Formula; Space group; Case; Theory; Remark; V/N [A^3/atom]; experiment
AlB4N5; I-4; -; HSE06; -; 6.6; -
cubic MoC; Fm-3m; -; PBEsol; -; 10.1; -
Hf4PtGa; I422; -; r2SCAN; -; 19.5; -
TaZnAl2; No. 119; -; PBEsol; -; 15.3; -
Pt3Mn4; R3; -; PET-OMat-S (machine-learned potential); not the ground state; 14.2; -
Nb3Ag; No. 223; -; r2SCAN; -; 17.8; -
Mn2CoGe; F-43m; -; LDA; -; 10.9; -
Hf6ZnBi2; No. 189; -; mBEEF; -; 21.2; -
In4TeSeS2; No. 1; -; SevenNet-0+D3(BJ) (machine-learned potential); -; 29.5; -
MgCd2Hg2Te5; No. 44; +3% equibiaxial strain in (001); r2SCAN; -; 35.6; -
Sc3YN2; P63/mmc; -2.4% biaxial strain in the (0001) plane; PBEsol; -; 15.7; -
Mg2SnO4; C2/m; -0.75% uniaxial strain along [100]; PET-OMat-S (machine-learned potential); -; 12.0; -
SiGeSb2Se6; R-3; R-3 order with 0% unlike pairs; r²SCAN+D3(BJ); -; 26.5; -
Pd9NiAg2; No. 123; -; PET-OMat-S (machine-learned potential); -; 15.3; -
ZrIrAl; No. 189; -; PBEsol; -; 17.0; -
LaTa2Si2; I4/mmm; -; PBEsol; -; 19.4; -
LiAgC2; P-6m2; -; PBEsol; -; 16.2; -
MoPt3; No. 194; -; MACE-MPA-0 (machine-learned potential); -; 15.2; -
LaErCu2Si2; No. 164; -; PET-OMat-S (machine-learned potential); -; 19.6; -
Pb2H3Br; P-3m1; -; SevenNet-0 (machine-learned potential); doubtful: it relaxed to a cell whose proportions differ from the given one's by over 8%; 17.8; -
K2PdS2; No. 36; -; r2SCAN; -; 24.9; -
SiC2N4; No. 224; +3% equibiaxial strain in (001); r2SCAN; -; 20.6; -
Pd5Cu2Sb; No. 139; -; PET-OMat-S (machine-learned potential); -; 15.1; -
CoCu; No. 164; at p = 10 GPa; r2SCAN; -; 10.6; -
FeCo5Li2; I4/mmm; -; LDA; -; 10.2; -
NaCuHgSnTe4; No. 82; -; SevenNet-0 (machine-learned potential); -; 35.1; -
In3GaAl4SbAs7; Pm; -; PET-OMat-S (machine-learned potential); -; 26.5; -
CaRuO4; No. 141; -1% equibiaxial strain in (001); r2SCAN; -; 14.6; -
zirconium monotelluride; No. 225; -; PET-OMAD-S (machine-learned potential); -; 24.3; ZrTe (P-6m2): volume 23.68 Å³/atom (diffraction)
Na4HClBr2; P2/m; -; PBEsol; -; 22.5; -
W3MoO12; No. 47; +1.6% equibiaxial strain in (010); PET-MAD-S 1.6 (machine-learned potential); -; 13.9; -
In3Ga2BSb6; No. 156; -1% equibiaxial strain in (11-20); PET-OMat-S (machine-learned potential); -; 30.9; -